Computed values

Task: estimate the PBE result for cubic zirconia (Fm-3m) (2 GPa).
Answer: volume 11.1 Å³/atom
In experiments on ZrO2 (Fm-3m) at ambient pressure, the volume is 10.99 Å³/atom (diffraction).

Task: estimate the PET-MAD-S 1.6+D3(BJ) (machine-learned potential) result for Al3PAsSb (Imm2) (remark: without LO-TO splitting).
Answer: highest zone-center phonon frequency 408 cm-1

Task: estimate the PBE result for SnInAg (F-43m) (remark: without LO-TO splitting).
Answer: highest zone-center phonon frequency 118 cm-1

Q: What does r2SCAN+D3(BJ) give for ordered In2S1.5Se1.5 (P2/m) ((001) plane strained biaxially by +3%)?
A: The energy relative to the unstrained cell is 17.61 meV/atom and the mean in-plane stress, positive in tension is 3.725 GPa.

Q: What does WC give for SnZrBa4O8 (C2/m)?
A: The computed band gap is 3.13 eV.

Task: estimate the PET-MAD-S 1.6 (machine-learned potential) result for LiNbSe3 (C2).
Answer: volume 22.1 Å³/atom

Task: estimate the HSE06@PBE result for cadmium sulfide (CdS) (P6_3mc) (uniaxially strained by +1.5% along [0001]).
Answer: computed band gap 2.03 eV
Experimentally, unstrained CdS (phase not stated) has a band gap of 2.4 eV (direct, bulk).

Q: What does PBE+D3(BJ) give for PbSnPBi (R3m)?
A: The lowest optical phonon at the zone centre (negative if imaginary) is 27.18 cm⁻¹.

Q: What does GW (G0W0 from PBEsol) give for sodium hydroxide (NaOH) (R3m)?
A: The computed band gap is 6.39 eV.

Q: What does PET-MAD-S 1.6 (machine-learned potential) give for Pb4C3Ge (P-43m) (+1.5% uniaxial deformation along [110], cell otherwise fixed)?
A: The energy relative to the unstrained cell is 1.713 meV/atom and the uniaxial stress, positive in tension is 1.659 GPa.

Task: estimate the PET-OMAD-S (machine-learned potential) result for GaInHgTe4 (I-4) ((001) plane strained biaxially by +2.25%).
Answer: lowest optical phonon at the zone centre (negative if imaginary) 38.58 cm⁻¹

Q: What does rev-vdW-DF2 give for CdPbSSe (R3m) ((0001) plane strained biaxially by -1.5%)?
A: The volume is 24.2 Å³/atom.

Q: What does LDA give for ScGe2SbTe5 (P3m1) (remark: doubtful: the gap is so narrow that the bands may be inverted)?
A: The mean electron effective mass is 0.19 m_e.

Task: estimate the rSCAN result for chalcopyrite CuAlS2 (I-42d).
Answer: mean electron effective mass 0.23 m_e
As measured, CuAlS2 (I-42d) has an electron mass of 0.12 m_e (single crystal, exciton reflectivity analysis).

Q: What does PBE0@PBE give for MgS (P63mc)?
A: The computed smallest direct gap is 5.090 eV.

Task: estimate the PET-OMAD-S (machine-learned potential) result for ordered In0.25Ga0.25Al0.5Sb (Pm) (uniaxially strained by -1% along [001]).
Answer: energy relative to the unstrained cell 0.653 meV/atom and uniaxial stress, positive in tension -0.700 GPa

Task: estimate the WC result for ordered Sn0.5Ge0.5O2 (P2/c) ((001) in-plane biaxial strain of +2%, no out-of-plane cell relaxation).
Answer: energy relative to the unstrained cell 11.26 meV/atom and mean in-plane stress, positive in tension 7.785 GPa

Q: What does LDA give for AlBP2 (Cm)?
A: The density of states within about 0.4 eV of the Fermi level is 0.149 states/eV per atom.

Task: estimate the PBE result for Tl2V3Ba3 (P6_3/mmc).
Answer: net magnetic moment 0.00 μB/atom

Task: estimate the PBEsol result for PdCoSi2 (P4mm).
Answer: mean Fermi velocity 3.676 10⁵ m/s

Task: estimate the RPBE result for PbGeCSe (P3m1).
Answer: density of states within about 0.2 eV of the Fermi level 0.354 states/eV per atom and mean Fermi velocity 8.125 10⁵ m/s

Q: What does r2SCAN give for ordered Zn0.5Cd0.5Sc2O4 (F-43m)?
A: The formation energy is -3.17 eV/atom.

Task: estimate the LDA result for TiTaGe2Si2 (F222) (+1.6% biaxial strain in the (001) plane).
Answer: lattice constant a 4.908 Å, lattice constant b 8.477 Å, lattice constant c 8.610 Å, density 7.977 g/cm³, mean distance to the nearest neighbour 2.564 Å and shortest distance from Ta to its first shell of neighbours 2.597 Å

Task: estimate the MACE-MPA-0 (machine-learned potential) result for Sr2RuTiO6 (P4/mmm) (+1.6% biaxial strain in the (001) plane, other dimensions held).
Answer: energy relative to the unstrained cell 7.150 meV/atom and mean in-plane stress, positive in tension 5.511 GPa

Q: What does PBEsol give for GaAgSeTe (P3m1) (in the AuGaSeTe lattice) (remark: doubtful)?
A: The density of states within about 0.2 eV of the Fermi level is 0.096 states/eV per atom.

Q: What does PBE+U give for SrTi3O6 (P4/mmm)?
A: The largest spin moment on one atom is 1.799 μB.

Task: estimate the r2SCAN result for Ni2CoFe3 (Pmmm).
Answer: density of states within about 0.2 eV of the Fermi level 0.787 states/eV per atom, spin polarisation near the Fermi level -64.66 % and largest spin moment on one atom 2.952 μB

Q: What does PBE+D3(BJ) give for trigonal selenium (P3_221)?
A: The volume is 24.2 Å³/atom.
In the lab, Se (P3221) shows a volume of 26.10 Å³/atom (diffraction).

Task: estimate the LDA result for ordered FeGa1.5Al1.5 (P2/m) (remark: doubtful: the gap is so narrow that the bands may be inverted).
Answer: mean electron effective mass 1.05 m_e

Q: What does PBEsol give for ZrNbTi2Si4 (Pmm2) (at 10 GPa)?
A: The volume is 14.4 Å³/atom.

Task: estimate the PBE+D3(BJ) result for RbBH8O7 (P-1).
Answer: computed band gap 3.88 eV

Task: estimate the PET-MAD-S 1.6 (machine-learned potential) result for ordered Ta0.5Nb0.5N (P3m1).
Answer: shear modulus (Hill average) 62.40 GPa, Young's modulus (Hill average) 172.2 GPa, elastic constant C11 288.4 GPa, elastic constant C12 194.2 GPa, elastic constant C13 163.7 GPa and elastic constant C33 619.0 GPa